Simulation summary

| crystal | space group | system | method | remark | result | expt. |
|---|---|---|---|---|---|---|
| Cd1 Ge2 O1 S6 Sr2 | P-421m | - | MS2 | - | calculated direct band gap 3.01 eV | band gap 3.13 eV (powder, 295 K, diffuse reflectance) |
| alpha-Cr2O3 | - | on the r2SCAN+U structure | r²SCAN with its own U and V | - | calculated energy gap 5.0 eV | band gap 3.3 eV (mostly optical) |
| Fe1 Ge3 K2 Se8 | P21 | - | RPBE | it relaxed far from the starting structure | volume per atom 35 Å3/atom | volume 28.22 Å³/atom (153 K, diffraction) |
| Ba2 O7 Si2 Zn1 | C2/c | - | r2SCAN | - | low-frequency dielectric constant 9 | static permittivity 8.09 (polycrystal, microwave measurement at 12.5 GHz) |
| beta-CdP2 | - | on the r2SCAN structure | r²SCAN with independent particles and G0W0's gap, at long wavelengths | - | refractive index n 2.88; birefringence magnitude 0.0578 | refractive index 3.422 (single crystal, at 632.8 nm, in the basal plane, 293 K) |
| B2 MgAg | Pm-3m | - | BEEF-vdW | - | volume per atom 19 Å3/atom | volume 16.85 Å³/atom (diffraction) |
| Ga4 S7 Sn1 | Pc | - | vdW-DF3-opt2 | - | a 7.283 Å; unit cell dimension b 6.369 Å; c-axis length 12.452 Å; interaxial angle β 106.81 deg | a = 7.269, b = 6.361, c = 12.408 Å (293 K, X-ray diffraction, on the paper's own axes) |
| claudetite (As2O3) | P21/c | - | optB86b-vdW | - | volume per atom 16 Å3/atom | volume 15.41 Å³/atom (diffraction) |
| Cd1 Na2 S4 Sn1 | C2 | on the r2SCAN+rVV10 structure | G0W0 from PBE | - | calculated energy gap 3.3 eV | - |
| cubic KCoF3 | - | - | AM05 | - | Co spin moment 2.45 μB | ordered moment 3.33 μB (powder, for Co, neutron diffraction) |
| α-AgGaO2 | R-3m | - | vdW-DF3-opt2 | - | elastic stiffness constant C33 416 GPa; elastic stiffness constant C44 15.5 GPa; elastic stiffness constant C66 75.4 GPa | - |
| half-Heusler MnPtSn | F-43m | - | optB88-vdW | - | Mn spin moment 3.71 μB | ordered moment 3.52 μB (cubic half-Heusler, for Mn, 2 K, powder neutron diffraction) |
| Heusler Co2FeGe | - | - | PBE | - | volume per atom 12 Å3/atom | - |
| dimorphite (As4S3) | Pnma | - | PBEsol | - | heat of formation -0.1 eV/atom | - |
| Cu1 P2 | P21/c | - | r²SCANh | - | calculated direct band gap 1.54 eV | - |
| CdFe2O4 spinel ferrite | - | - | revPBE | - | heat of formation -1.0 eV/atom | formation enthalpy -1065 kJ/mol (298 K) |